DFT results

At the SG4 level, AuAlS2 (I4/mcm) shows a V/N of 18.5 Å³/atom. According to HSE, BeZn4S3Te2 (R3m, No. 160) (ε_biax = +2% in the (10-10) plane, all other strains zero) has an average nearest-neighbor distance ⟨dNN⟩ of 2.411 angstrom, a min. Zn–1NN distance of 2.360 angstrom and a distance from Zn to its farthest first-shell neighbor of 2.659 angstrom. At the HSE level, Nb3WO8 (Pm-3m) (remark: without LO-TO splitting) shows a top zone-centre optical mode of 640 1/cm. At the r²SCAN+SOC level, Mg3CdCu2 (P4/mmm, No. 123) shows a V/N of 17.0 Å³/atom. According to HSE, CaCdAg4S4 (C2/m, No. 12) (remark: without LO-TO splitting) has a top zone-centre optical mode of 263 1/cm. At the HISS level, rock-salt GaP (Fm-3m) shows a calculated band gap of 0.00 eV. Experimentally, GaP (sphalerite, F-43m) has a band gap of 2.35 eV (298 K). According to MACE-MPA-0 (machine-learned potential), Ga2O3 (Pbcn) (-0.5% biaxial strain in the (010) plane) (remark: without LO-TO splitting) has a top zone-centre optical mode of 689 1/cm. Experiment gives unstrained Ga2O3 (β, C2/m) a highest zone-centre phonon of 763 cm⁻¹ (298 K, Ag(10), highest Raman-active mode). At the LDA level, Al4AsSb3 (I-42m, No. 121) shows a calculated band gap of 1.10 eV. According to GGA-PBEsol, MgHgSi2As4 (I-4, No. 82) has a hole effective mass (harmonic mean over directions) of 0.172 m_0, a Voigt–Reuss–Hill shear modulus of 29.52 GPa, a VRH Young's modulus of 76.92 GPa, an elastic stiffness c11 of 96.57 GPa, an elastic stiffness c12 of 50.69 GPa and an elastic stiffness c13 of 52.92 GPa. According to GGA-PBEsol, TaAgAl (I4mm, No. 107) has a V/N of 16.3 Å³/atom. According to r²SCAN, Ca5B3O9F (Cm, No. 8) has a min. F–1NN distance of 2.357 angstrom and a distance from F to its farthest first-shell neighbor of 2.457 angstrom. At the r²SCAN level, Ti3InN (Pm-3m, No. 221) ((001) biaxial strain, ε = +2%) shows a V/N of 14.7 Å³/atom. According to PET-OMAD-S (machine-learned potential), RuRhPt2 (P4/mmm, No. 123) has a formation enthalpy of 0.04 eV per atom. At the GGA-PBEsol level, ZrMo2VSi4 (Pmm2, No. 25) shows a lowest zone-centre optic mode frequency (negative when imaginary) of 76.08 1/cm. At the HSE level, Sc3GaN4 (C2/m, No. 12) shows a calculated band gap of 1.65 eV. According to GGA-PBEsol, HfTa2Al4 (I4/mmm, No. 139) has an intrinsic resistivity at 300 K of 42.2 micro-ohm cm. At the GGA-PBEsol level, TiPdCu (I4mm, No. 107) (keeping the HfPdCu lattice) shows an ab-plane ρ × λ of 14.18 10⁻¹⁶ Ω m² and an out-of-plane (c-axis) ρλ product of 18.01 10⁻¹⁶ Ω m². At the GGA-PBEsol level, Cu2O (Pn-3m) (+2% biaxial strain in the (110) plane) shows a V/N of 12.6 Å³/atom. When unstrained Cu2O (Pn-3m) is measured, the volume is 12.96 Å³/atom (diffraction). At the r²SCAN level, ZrSiC2 (P6_3mc, No. 186) shows an electron effective mass of 0.50 m_0. At the GGA-PBEsol level, AlB2-type NbB2 shows a D(E) averaged from about 0.2 eV below to about 0.2 eV above EF of 0.332 states/eV per atom and a mean Fermi velocity ⟨vF⟩ of 8.356 10⁵ m/s. According to HSE, Be2Ta (P6/mmm, No. 191) has a formation enthalpy of -0.26 eV per atom. According to evGW0@r²SCAN, YAlCO (P6_3mc, No. 186) has a calculated band gap of 2.49 eV. According to HSE12s+SOC, CaYSe2 (R-3m, No. 166) has a calculated band gap of 0.00 eV. According to PET-OMAD-S (machine-learned potential), Pb2MgSnSe4 (P2/m) has a formation enthalpy of -0.66 eV per atom.